First-principles data

At the PBEsol on HSE06 bands level, free holes in spinel ZnGa2O4 (Fd-3m, #227) (remark: The mobility isn't shown to be converged with the carriers' mesh of wavevectors; Its two meshes differ by a factor of 1.5 or more, so the mobility and what follows from it may be far off; The power factor isn't converged with the carriers' mesh of wavevectors) shows an effective density of states (300 K) of 110 ×10¹⁹ per cm³, a model-predicted Seebeck coefficient α at a doping level of 1e18 cm⁻³ and T = 300 K of 750 uV/K, a modeled maximum power factor at 300 K of 37 μW/(cm K²), a high-frequency dielectric constant of 3.70, a static dielectric constant of 10.7 and a maximum phonon energy of 85 meV.
At the HSE06 + SOC level, ScSb3Te6 (R-3m, #166) shows an intrinsic charge-carrier density (ni, 600 K) of 2.4e+16 per cm³ and an intrinsic charge-carrier density (ni, 900 K) of 9.5e+17 per cm³.
According to r2SCAN and r2SCAN+rVV10, AgBSe2 (P-1, #2) has a low-frequency dielectric constant of 7.8.
At the r2SCAN level, pseudowollastonite-type BaGeO3 (C2/c, #15) shows a low-frequency dielectric constant of 8.3.
According to HSE06 + SOC, Ba3SrSn2 (Ibam) has an intrinsic charge-carrier density (ni, 300 K) of 1.6e+16 per cm³, an intrinsic charge-carrier density (ni, 600 K) of 1.4e+18 per cm³ and an intrinsic charge-carrier density (ni, 900 K) of 1.1e+19 per cm³.
According to r2SCAN + SOC, Bi6MoO12 (R-3) has a conductivity-to-relaxation-time ratio (undoped, a direction, 900 K) of 0.00011 ×10¹⁸ per Ω m s and a ratio of c-axis electrical conductivity to relaxation time at 900 K without doping of 6.4e-05 ×10¹⁸ per Ω m s.
At the r2SCAN level, the bismuth iridium oxide BiIrO4 (C2/c, #15) shows a magnetic moment per atom of 0.00 μB/atom.
At the r2SCAN+rVV10 level, the rubidium yttrium telluride RbYTe2 (P6_3/mmc, #194) (calculated at 600 K) shows a lattice thermal conductivity along the a axis of 1.5 W m⁻¹ K⁻¹, a LTC along the b-axis of 1.5 W m⁻¹ K⁻¹ and a LTC along the c-axis of 0.98 W m⁻¹ K⁻¹.
At the r2SCAN+rVV10 and r2SCAN level, sulvanite-type Cu3NbTe4 shows a frequency ω of the strongest infrared-active mode of 264 cm-1, a highest infrared intensity among the vibrational modes of 91.6 km/mol, a sum of infrared (IR) band intensities of 126 km/mol and a highest polar LO phonon frequency of 266 cm-1.
According to r2SCAN, the titanium boride TiB (Pnma, #62) has a direction-averaged coefficient of linear thermal expansion (CLTE) at 300 K of 6.0 ppm/°C, an average linear CTE (300–1000 K) of 7.6 ppm/°C, a coefficient of thermal expansion at 300 K in the full quasiharmonic approximation of 6.1 ppm/°C, an electronic part of the thermal expansion of 0.1 ppm/°C, an average Gruneisen parameter at 300 K of 1.34 and a (∂P/∂T)_V at 300 K of 3.8 MPa/K. As measured, it has a linear thermal expansion coefficient of 8.6 10⁻⁶/K.
According to r2SCAN, B2 HfCo has a mean phonon frequency ⟨ω⟩ for Hf atoms of 125 cm-1 and a mean phonon frequency ⟨ω⟩ for Co atoms of 176 cm-1.
At the r2SCAN level, the lithium copper tungsten oxide Li2CuW2O8 (P-1, #2) shows a √⟨u_a²⟩ of W at 298 K of 0.066 angstrom, an rms vibrational amplitude of W in the b direction at 298 K of 0.064 angstrom, an rms displacement of W along c at 298 K of 0.069 angstrom, a √⟨u_a²⟩ of O at 298 K of 0.085 angstrom, an rms vibrational amplitude of O in the b direction at 298 K of 0.083 angstrom and an rms displacement of O along c at 298 K of 0.089 angstrom.
At the r2SCAN+rVV10 level, HfGeTe (P4/nmm, #129) shows an atomic volume of 22.9 Å³/atom. As measured, it has a volume of 21.22 Å³/atom (diffraction).
At the r2SCAN level, Zn2TeO5 (C2/c, #15) shows an electron Fröhlich parameter αe of 1.45, an electron polaron stabilization energy of 85 meV, a polaronic electron mass of 0.36 m0 and a mean longitudinal optical phonon energy of 58 meV.
According to r2SCAN, Nb2GaC MAX phase (P6_3/mmc, #194) has an rms displacement of Nb along c at 298 K of 0.056 angstrom, an rms vibrational amplitude of niobium in a direction perpendicular to c at 298 K of 0.054 angstrom, an rms displacement of Ga along c at 298 K of 0.059 angstrom, an rms vibrational amplitude of gallium in a direction perpendicular to c at 298 K of 0.102 angstrom, an rms displacement of C along c at 298 K of 0.068 angstrom and an rms vibrational amplitude of carbon in a direction perpendicular to c at 298 K of 0.061 angstrom.
At the r2SCAN level, YBiCu2O2Se2 (P4mm, #99) (remark: signs depend on the cell's orientation) shows a piezoelectric constant d15 of -28.6 pC/N, a piezoelectric constant d31 of 1.8 pC/N and a piezoelectric constant d33 of -3.3 pC/N.